First-principles data

| crystal | space group | case | theory | remark | result | measured |
|---|---|---|---|---|---|---|
| fluorite-type SiO₂ | - | - | PBE | - | mean atomic volume 8.0 Å³ per atom | SiO2 (P3121): volume = 12.58 Å³/atom (diffraction) |
| 2H-SiC | P63mc | started as wurtzite | r2SCAN | - | elastic modulus C33 577.6 GPa; elastic modulus C44 165.7 GPa; energy difference ΔE with respect to the P63mc phase 4.20 meV/atom; Poisson's ratio (Voigt–Reuss–Hill average) 0.157; Vickers hardness predicted by an empirical model 30.57 GPa; longitudinal sound velocity vl (polycrystalline) 12.43 km/s | SiC (phase not stated): Poisson's ratio = 0.19 (bulk value), Knoop hardness = 2600 kgf/mm² (500 g load), longitudinal speed of sound = 12.5 km/s (macroscopically isotropic) |
| Ta₃HfSi₄ | #25 | - | WC | - | DOS within ~0.2 eV of EF 0.409 states/eV per atom | - |
| ilmenite-type SnCaO₃ | - | -0.5% axial strain in the [0001] direction | PBEsol | - | wavenumber of the lowest-lying optical phonon at the Brillouin zone centre (negative if imaginary) 152.3 cm-1; ε∞ (isotropic average) 3.893; isotropically averaged refractive index n(λ → ∞) 1.973; signed birefringence (nε − nω) -0.095 | - |
| HfGe₂Si₃N₈ | #5 | ε_biax = -3% in the (001) plane, all other strains zero | rSCAN | - | conduction-band effective mass 0.52 m_e | - |
| Ni₂YLaS₆ | #123 | - | PBE | - | mean atomic volume 18.4 Å³ per atom | - |
| Bi₂Th | #129 | external pressure of 2 GPa | PBEsol | - | DOS within ~0.2 eV of EF 0.400 states/eV per atom | - |
| LuBaO₂I | #63 | - | SevenNet-0 (machine-learned potential) | - | formation energy from the elements -2.82 eV/atom | - |
| SnCrNb | #46 | - | PBE | - | maximum atom-resolved spin moment 2.510 Bohr magnetons | - |
| InBN₂ | #51 | - | rVV10 | - | wavenumber of the lowest-lying optical phonon at the Brillouin zone centre (negative if imaginary) -162.9 cm-1 | - |
| Ga₄Te₂SeS | - | nanosheet, in-plane strain: -1.2%, biaxial | HSE06@PBE | doubtful | CBM depth below vacuum 3.41 eV | - |
| CaCd2P2 | P-3m1 | - | PBEsol | - | elastic modulus C33 99.01 GPa; elastic modulus C44 34.07 GPa; Poisson's ratio (Voigt–Reuss–Hill average) 0.253; longitudinal sound velocity vl (polycrystalline) 4.785 km/s; speed of sound (shear waves, polycrystal) 2.753 km/s; elastic-constant Debye temperature TD 326.6 K | - |
| Al₆CuPt₂ | #139 | -0.75% (001) biaxial strain | r²SCAN+SOC | - | mean atomic volume 16.6 Å³ per atom | - |
| NiBiO₃ | #161 | +0.5% (0001) biaxial strain | PBEsol | - | mean atomic volume 11.1 Å³ per atom | - |
| Co₈Nb₃Ta | #160 | +1.6% axial strain in the [0001] direction | PBE | - | DOS within ~0.4 eV of EF 1.569 states/eV per atom; spin polarization ratio near the Fermi energy -6.46 %; maximum atom-resolved spin moment 0.290 Bohr magnetons; E_strain 3.074 meV/atom; applied uniaxial stress (σ > 0 for tension) 5.071 GPa | - |
| In₃ScBi₂N₆ | #5 | - | r2SCAN | - | harmonic mean of the directional hole effective masses 0.313 m_e | - |
| CdYCsSe₃ | #63 | strained +3.6% in shear between [010] and [001] | HSE06@PBE | - | calculated Eg 3.07 eV | CdYCsSe3 (Cmcm): optical gap = 2.54 eV (for light along the 11.1 Å axis, at an unstated temperature, by optical absorption, on a single crystal) |
| CuGaSSe | Cc | +2.4% biaxial strain in the (100) plane | RPBE | doubtful: the gap is so narrow that the bands may be inverted | conduction-band effective mass 0.09 m_e | - |
| cuprite-type Ag₂O | - | - | PBEsol | - | wavenumber of the lowest-lying optical phonon at the Brillouin zone centre (negative if imaginary) 42.69 cm-1 | - |
| PbSnSeTe | #123 | +3% axial strain in the [001] direction | r2SCAN | - | lattice parameter a 4.456 Å; unit-cell edge length c 6.466 Å; ρ 6.886 g/cm3; mean distance to the closest neighbouring atom 3.151 Å; distance from tellurium to the closest atom in its first coordination shell 3.151 Å; distance from Te to its farthest first-shell neighbor 3.233 Å | - |
| Sb | Pm-3m | at 4 GPa | LDA | - | calculated Eg 0.00 eV | Sb (amorphous) at ambient pressure: band gap = 0.1 eV |
| VGeSn | #43 | - | r2SCAN | doubtful: it includes the strain energy of another functional's geometry | formation energy from the elements 0.09 eV/atom | - |
| Ag₃Co₃Fe₂ | #99 | -0.75% axial strain in the [001] direction | LDA | doubtful | spin polarization ratio near the Fermi energy -57.01 % | - |
| MgZn2O3 | P63mc | - | MACE-MPA-0 (machine-learned potential) | - | elastic modulus C44 38.78 GPa; Poisson's ratio (Voigt–Reuss–Hill average) 0.351; longitudinal sound velocity vl (polycrystalline) 6.354 km/s; speed of sound (shear waves, polycrystal) 3.047 km/s; elastic-constant Debye temperature TD 441.5 K | - |